V4P (space group Pm-3m) by DFT (PBE) (remark: doubtful) → density of states within about 0.2 eV of the Fermi energy 1.608 states/eV per atom
hexagonal-diamond Ge (space group P63/mmc), -1.6% biaxial strain in the (10-10) plane by DFT (PBEsol) (remark: doubtful: the k-mesh, or the interpolation on it, may be too coarse; without LO-TO splitting) → maximum zone-center phonon frequency (no LO-TO splitting) 295 1/cm [lab value: unstrained Ge (4-layer polytype, P63/mmc): highest zone-centre phonon 299 cm⁻¹ (powder, Raman)]
SnGeBi4Te8, sheet, +1.5% uniaxial strain in its plane, at right angles to a shortest lattice vector by HSE06@PBE → theoretical min. direct gap 1.235 eV
K2Na2PBr (space group P4mm) by DFT (PBE) (remark: without LO-TO splitting) → maximum zone-center phonon frequency (no LO-TO splitting) 239 1/cm
AgAuPd₆Sn₄ (space group #12), (001)-plane biaxial strain: -2% by DFT (PBE) → density of states within about 0.4 eV of the Fermi energy 0.339 states/eV per atom
Co₄GaRe₂Tl (space group #166) by DFT (r2SCAN) (remark: not the ground state; doubtful: it includes the strain energy of another functional's geometry) → formation energy from the elements 0.40 eV/atom
2H-CSi (space group #186) by WC → lowest ω_opt(Γ) (< 0 if imaginary) 253.8 1/cm
HfMo₃N₄ (space group #164), (0001)-plane biaxial strain: -4.5% by DFT (PBEsol) → V/N 9.6 A^3/atom
Cd₂Cl₇K₃ (space group #139) by DFT-LDA (remark: doubtful: it includes the strain energy of another functional's geometry) → formation energy from the elements -1.63 eV/atom
AlB₅N₆ (space group #8), (001)-plane biaxial strain: +1.6% by DFT-LDA → energy difference ΔE with respect to the unstrained lattice 8.512 meV per atom, average of the two in-plane principal stresses (tension taken as positive) 13.20 GPa
BiGaS₂Te (space group #44) by DFT-LDA (remark: doubtful: it includes the strain energy of another functional's geometry) → formation energy from the elements -0.30 eV/atom
F₄PdSr (space group #140), at the lattice parameters of BaPdF₄ by DFT (PBE) (remark: doubtful) → harmonic average of the effective mass of holes over crystal directions 5.558 m0
AlAs₃Ga₃Sb (space group #25) by GFN1-xTB (tight binding) → Hill-averaged shear modulus GH 18.49 GPa, Young's modulus (Voigt–Reuss–Hill average) 50.26 GPa
FeNi₂Pt (space group #47) by DFT (PBEsol) → ρ_calc 12.81 g/cm³, mean NN distance 2.496 Å, cell length a 2.600 Å, cell length b 3.518 Å, lattice parameter c 5.219 Å, mean distance between the nickel site and the 12 closest atoms 2.567 Å
Pb₄Se₃Te (space group #12), (100)-plane biaxial strain: -0.75% by DFT (PBEsol) → V/N 29.4 A^3/atom
SnPt2S3Se3 (space group P3m1), +1.5% uniaxial strain along [11-20] by GLLB-SC → theoretical min. direct gap 1.087 eV
O₄SiTi (space group #216), under 5 GPa by PET-OMat-S (machine-learned potential) → V/N 20.1 A^3/atom
SrCaTi2O6 (space group P4/mmm) by DFT (PBE) → electron effective mass m* 0.54 m0
CdP₂ (space group #98), at the lattice parameters of CdAs₂ by DFT (PBE) → theoretical min. direct gap 0.857 eV [lab value: unstrained CdP2 (P43212): band gap 2.06 eV (single crystal, 300 K)]
MgO₆Si₂Zn (space group #8), (100)-plane biaxial strain: +1% by DFT-LDA → energy difference ΔE with respect to the unstrained lattice 2.113 meV per atom, average of the two in-plane principal stresses (tension taken as positive) 3.408 GPa
Al5P3As2 (space group R3m), on the lattice of Ga5P3As2 by vdW-DF-C09 → electron effective mass m* 0.32 m0
α-quartz O₂Si (space group #152), (0001)-plane biaxial strain: +0.75% by non-SCC DFTB (tight binding) → lowest ω_opt(Γ) (< 0 if imaginary) 105.8 1/cm
Mg3ZnO4 (space group Pm-3m), +2.4% shear strain between [001] and [110] by GW (G₀W₀@PBE) → theoretical min. direct gap 5.059 eV
Co₂PdPt (space group #65), moments aligned ferromagnetically by TPSS → density of states within about 0.4 eV of the Fermi energy 1.103 states/eV per atom, degree of spin polarisation around EF -65.88 %, largest single-site spin moment (m_max) 1.937 μB
Ge₇Si (space group #156), -2.25% uniaxial deformation along [11-20] by DFT (PBEsol) → energy difference ΔE with respect to the unstrained lattice 4.899 meV per atom, applied uniaxial stress (σ > 0 for tension) -2.965 GPa
Ge₂SSe (space group #38) by DFT (r2SCAN) → theoretical min. direct gap 0.992 eV [lab value: Ge2SSe (alloy, Pnma): smallest direct gap 1.38 eV (polarised absorption and photoreflectance)]
AlGa₅N₆ (space group #146) by r2SCAN+D3(BJ) → electron effective mass m* 0.21 m0
Al₂BGaN₄ (space group #40) by DFT (PBE) → ρ_calc 4.130 g/cm³, mean NN distance 1.733 Å, cell length a 6.029 Å, cell length b 6.026 Å, lattice parameter c 8.434 Å
Fe3PtB4 (space group Imm2) by DFT (PBEsol) → ρ_calc 9.915 g/cm³, mean NN distance 1.975 Å, cell length a 2.984 Å, cell length b 3.012 Å, lattice parameter c 15.12 Å, mean distance between the platinum site and the 7 closest atoms 2.272 Å
AlAs₃GaIn (space group #8) by PBE+D3 → V/N 25.1 A^3/atom
GaN₂Sc (space group #166), +3% uniaxial deformation along [11-20] by rVV10 → theoretical bandgap 1.48 eV
Cl₂NiO₂Sn, 2D sheet, +1.5% uniaxial strain along the shortest lattice vector, other dimensions fixed by HSEsol (remark: doubtful) → conduction band minimum below the vacuum level 4.24 eV